- χ-WCo3, ε_[0001] = -2%, uniaxial: DFT-HSE06 net spin moment 0.63 Bohr magnetons per atom
- S1 Se1 Sn1 in I41md, ε_[110] = +1.5%, uniaxial: DFT-r2SCAN (remark: without LO-TO splitting) ω_max(Γ) 303 cm-1
- N2 Ta1 V1 in Pmm2: r²SCAN+SOC average volume per atom 9.7 Å3/atom
- Ba1 Sn2 in Pnma: vdW-DF3-opt2 calculated energy band gap 0.00 eV
- Mg1 O5 Ti1 Zr1 in Cmc21, P = 4 GPa: DFT-HSE06 calculated energy band gap 5.06 eV
- Pb1 S2 Se2 Zn3 in Pm: DFT-PBEsol frequency of the lowest Γ-point optical mode (negative values denote imaginary frequencies) 31.67 cm-1, mean high-frequency relative permittivity 7.721, long-wavelength refractive index n_∞ averaged over polarisation directions 2.779
- Al4 Ta1 in R-3m: DFT-HSE06 formation enthalpy -0.07 eV per atom
- thortveitite-type In2Ge2O7 in C2/m: GW (G0W0 from HSE06) calculated energy band gap 4.70 eV [measured: band gap 4.43 eV]
- Ca2 Ni1 Pd1 Zn1 in Imm2: PET-OMat-S (machine-learned potential) isotropic shear modulus μ (Hill approximation) 25.45 GPa, Young's modulus E in the Hill approximation 66.72 GPa, Hill-averaged Poisson ratio 0.311, polycrystalline P-wave velocity 4.297 km/s, transverse elastic wave velocity in the polycrystal 2.252 km/s, elastic Debye temperature θ_D 273.8 K
- Ca1 Li4 Sb2 in R-3m: optB88-vdW average volume per atom 22.0 Å3/atom
- LuBiV2O8 in I-4m2: PET-OMAD-S (machine-learned potential) isotropic shear modulus μ (Hill approximation) 44.02 GPa, Young's modulus E in the Hill approximation 118.0 GPa, max. Γ phonon freq. (computed cell) 864.9 cm-1, Hill-averaged Poisson ratio 0.340, polycrystalline P-wave velocity 5.374 km/s, transverse elastic wave velocity in the polycrystal 2.647 km/s
- Ru3 W5 in Cmmm: PET-OMat-S (machine-learned potential) isotropic shear modulus μ (Hill approximation) 111.8 GPa, Young's modulus E in the Hill approximation 296.7 GPa, Hill-averaged Poisson ratio 0.327, polycrystalline P-wave velocity 5.139 km/s, transverse elastic wave velocity in the polycrystal 2.607 km/s, elastic Debye temperature θ_D 349.5 K
- B1 Ga2 In1 P4 in R3m, biaxially strained by +1% in the (0001) plane, cell otherwise fixed: GFN1-xTB (tight binding) (remark: without LO-TO splitting) ω_max(Γ) 640 cm-1
- Cd6Zn2SSe7 in P3m1, +1.5% biaxial strain in the (0001) plane: MACE-MPA-0 (machine-learned potential) elastic strain energy 3.059 meV per atom, avg. in-plane stress (+ = tension) 1.148 GPa
- ordered LiTaSe0.5S1.5 in P3m1: DFT-r2SCAN average volume per atom 16.2 Å3/atom
- As1 Te1 in I4/mmm: HSEsol calculated energy band gap 0.00 eV
- Cd3 S1 Se1 Te1 in C2221: DFT (LDA) (remark: doubtful: it includes the strain energy of another functional's geometry) Cd3Se2Te–Cd3S2Te mixing energy (I-4m2 endmembers as reference) 0.350 meV per atom
- Au4 Mn1 in I4/m: HISS average volume per atom 17.3 Å3/atom
- Ru1 Zr3 in Immm: DFT-r2SCAN (remark: without LO-TO splitting) ω_max(Γ) 219 cm-1
- Au2 Ge1 Hg1 S2 Te2 in C2: LC-ωPBE average volume per atom 28.6 Å3/atom
- ordered NbS0.5Se1.5 in P3m1: r²SCAN+D3(BJ) density of states within about 0.2 eV of the Fermi energy 0.910 states/eV per atom
- As1 P2 Rb1 Zn4 in P4/mmm: MS1 formation enthalpy -0.27 eV per atom
- Mg1 O6 Sb2 in C2/m: DFT-HSE06 average volume per atom 12.3 Å3/atom [measured: Mg1 O6 Sb2 (P42/mnm): volume 10.97 Å³/atom (diffraction)]
- ordered Cs1.5Li1.5P in R-3m, in the Cs3Li3As2 lattice: DFT-HSE06 (remark: without LO-TO splitting) ω_max(Γ) 490 cm-1
- Cr1 S1 in P63/mmc: DFT-PBEsol (remark: not the ground state; without LO-TO splitting) ω_max(Γ) 327 cm-1
- cubic BP, under biaxial strain of -3% in the (110) plane: TM average volume per atom 10.9 Å3/atom [measured: unstrained BP (F-43m): volume 11.77 Å³/atom (diffraction)]
- Fe3 Mo1 Si2 in P4/mmm, ε_[001] = -0.8%, uniaxial: DFT-r2SCAN average volume per atom 11.0 Å3/atom
- ordered Cs2S0.5Te0.5 in R-3m: DFT-PBEsol (remark: without LO-TO splitting) ω_max(Γ) 151 cm-1
- Ag1 Cu2 Ru3 in P4/mmm: DFT-r2SCAN ρ 10.95 g/cc, mean NN distance 2.573 Å, length of lattice vector a 2.573 Å, c-axis lattice parameter 12.32 Å, mean distance between the Ru site and its first-shell neighbors 2.748 Å
- Hf1 S1 in P63/mmc, in the TiS lattice: DFT-r2SCAN basal-plane ρλ 13.56 10⁻¹⁶ Ω m², bulk resistivity × MFP, c direction 13.06 10⁻¹⁶ Ω m²
- MgMnSi in P4/nmm: r²SCAN+D3(BJ) (remark: not the ground state) ρ 3.845 g/cc, mean NN distance 2.525 Å, length of lattice vector a 3.810 Å, c-axis lattice parameter 6.384 Å, average distance from the Mg site to its 8 nearest neighbors 2.812 Å
- Ag2 Sc1 Se6 Sr2 Y1 in Cm: DFT-r2SCAN CBM effective mass 0.49 mₑ